First-principles data

AM05 predicts that the (010) face of Pb3Se2Te (C2/c) (13.2 Å film) has an ionization energy of 4.64 eV. DFT (LDA) predicts that ScGeSbTe4 (R3m) has a density of states N(E) averaged over approximately EF ± 0.4 eV of 0.157 states/eV per atom. DFT-PBE predicts that a neutral C-site vacancy (5-fold site) in aluminum carbide (Al4C3) (C2/m) (under +1.2% of biaxial strain in the (11-20) plane, 28-atom cell) has a mean radial shift ⟨Δr⟩ of the defect's first neighbours (negative if inward) of -0.005 Å and a displacement d_max of the most displaced host atom of 0.223 Å. MACE-MPA-0 (machine-learned potential) predicts that Mo3CrC2N2 (P-3m1) has a GH of 161.3 GPa, an E_VRH of 424.9 GPa, an elastic tensor component C11 of 598.4 GPa, an elastic tensor component C12 of 248.8 GPa, an elastic tensor component C13 of 270.6 GPa and an elastic tensor component C33 of 716.1 GPa. WC gives a neutral Y interstitial in Ge2Y2Te5 (P-3m1) (36-atom cell, from the pure elements) (remark: doubtful: it includes the strain energy of another functional's geometry) a formation energy of -1.95 eV. DFT-PBEsol predicts that a neutral Ni-on-Fe antisite defect in NiFeLi2O4 (I-4m2) (32-atom cell) has a density of states N(E) averaged over approximately EF ± 0.4 eV of 0.493 states/eV per atom, a spin polarization P close to the Fermi level of -31.58 %, a total spin moment ms of the cell of 9.012 μ_B and a largest single-site spin moment (m_max) of 2.806 μ_B. DFT-PBE predicts that a neutral Co interstitial in CoSi2 (I4/mmm) (under -1.2% of biaxial strain in the (001) plane, 24-atom cell) has a displacement d_max of the most displaced host atom of 0.095 Å. DFT (r2SCAN) predicts that Ga on the Ge site (site 2 of 2) in PdPt3Ge2Si2 (Pm) (12.5% Ga) has a density of states N(E) averaged over approximately EF ± 0.4 eV of 0.239 states/eV per atom. HSE06@PBE gives the (100) face of silica (SiO2) (Pna2_1) (5.1 Å film) a computed lowest direct bandgap of 7.501 eV. Measurements on bulk SiO2 (P42/mnm) find an optical gap of 8.75 eV (single crystal, 290 K, optical absorption threshold). DFT (r2SCAN) predicts that In2Ni (I4/mcm) (remark: doubtful) has a density of states N(E) averaged over approximately EF ± 0.2 eV of 0.439 states/eV per atom. DFT-PBEsol predicts that CaLi4N2 (I4_1/amd) has a lattice constant a of 3.738 Å, a c lattice constant of 25.31 Å, a ρ_calc of 1.800 g/cm³, a nearest-neighbor distance averaged over all atoms of 2.017 Å and a shortest interatomic distance of 1.870 Å. HSE06@PBE predicts that the (11-20) face of sodium yttrium oxide (NaYO2) (R-3m) (3.4 Å film) has a computed band gap of 4.05 eV. MACE-MPA-0 (machine-learned potential) predicts that PtSeTe (P3m1) (remark: doubtful: it includes the strain energy of another functional's geometry) has a formation energy from the elements of -0.36 eV atom⁻¹. PW91 predicts that a neutral O-site vacancy in spinel cadmium indate (Fd-3m) (28-atom cell, from the pure elements) (remark: doubtful: it includes the strain energy of another functional's geometry) has a formation energy of 3.59 eV. DFT (r2SCAN) predicts that the (001) surface of Co2CuAl (C2/c) (6.2 Å film) (remark: doubtful: it includes the strain energy of another functional's geometry) has a surface energy per unit area of 1.57 J/m^2. DFT (r2SCAN) predicts that indium germanate (In2Ge2O7) (Fd-3m) has a volume per atom of 10.5 Å^3/atom. Measurements on In2Ge2O7 (C2/m) find a volume of 12.73 Å³/atom (300 K, diffraction). revPBE+D3(BJ) gives ordered Sn0.25Ge0.75 (R3m) a density of states N(E) averaged over approximately EF ± 0.2 eV of 0.071 states/eV per atom. DFT (r2SCAN) gives ordered Ga0.4Al0.6Sb (Cm) a computed widest DOS gap near the Fermi level EF of 0.884 eV and a computed highest occupied to lowest unoccupied eigenvalue gap of 0.884 eV. DFT-PBEsol predicts that the (110) face of PbSnS2 (P4/mmm) (5.9 Å film) has an ionization energy of 4.30 eV. DFT-PBEsol predicts that the (010) face of fergusonite lanthanum niobate (11.4 Å film) has a computed band gap of 3.64 eV. In the lab, bulk LaNbO4 (monoclinic fergusonite, C2/c) shows a band gap of 4.35 eV (powder, UV-vis diffuse reflectance). DFT-PBEsol gives the (100) face of ordered Sc0.8In0.2N (C2/m) (4.6 Å film) a nearest-neighbor distance averaged over all atoms of 2.003 Å, a geometric slab thickness excluding atomic radii of 3.237 Å and a shortest interatomic distance of 1.967 Å. DFT-PBEsol predicts that a neutral interstitial O atom in TaSi4C5 (P3m1) (40-atom cell) has a displacement d_max of the most displaced host atom of 0.234 Å. DFT-PBEsol predicts that the (100) face of SnSi2CGe2 (I-4m2) (5.5 Å film) has a surface energy per unit area of 0.70 J/m^2. DFT-PBE gives the (110) face of zinc blende aluminum nitride (7.8 Å film) an ionization energy of 5.45 eV. Experiment gives AlN (P63mc) an ionisation energy of 9.5 eV (air-exposed epitaxial film, unchanged after sputter and anneal, synchrotron ARUPS). r2SCAN+rVV10 gives a 2D sheet of ordered WS1.5Se0.5 (Cm) (1 layer) (remark: doubtful) an ionization energy of 5.94 eV. PBE+D3(BJ) gives the (100) face of ordered In0.5Ga0.5N (Pmn2_1) (10.2 Å film) (remark: doubtful: it includes the strain energy of another functional's geometry) a surface energy per unit area of 1.53 J/m^2. MACE-MPA-0+D3(BJ) (machine-learned potential) predicts that Al3PAsSb (Cm) has a volume per atom of 23.4 Å^3/atom. MACE-MPA-0+D3(BJ) (machine-learned potential) predicts that Re on the Mo site (next to 6 S) in ordered MoS1.5Te0.5 (P3m1) (1 in 8) has an energy of substitution of 1.28 eV. SevenNet-l3i5 (machine-learned potential) predicts that WSnHfGeO8 (Imm2) has a GH of 71.87 GPa, an E_VRH of 192.4 GPa, a highest zone-center phonon frequency of the computed cell of 761.5 1/cm and a mixing energy relative to HfSn2GeO8 and HfW2GeO8 in the Immm structure of 6.405 meV/atom. DFT (r2SCAN) gives Te substituting for P in LaRu2P2 (I4/mmm) (1 in 10) a lattice constant a of 4.050 Å, a c lattice constant of 11.13 Å, an average distance from the dopant site to its 4 nearest neighbors of 2.612 Å and an atomic volume change ΔΩ/Ω0 of 2.800 %. SevenNet-l3i5+D3(BJ) (machine-learned potential) gives ordered W0.5Mo0.5Se1.5Te0.5 (C2/m) a lowest q = 0 optical phonon frequency ν_opt (minus sign if imaginary) of 16.63 1/cm. r2SCAN+rVV10 predicts that ZrSnS3Se (P3m1) has a computed widest DOS gap near the Fermi level EF of 0.729 eV and a computed highest occupied to lowest unoccupied eigenvalue gap of 0.729 eV.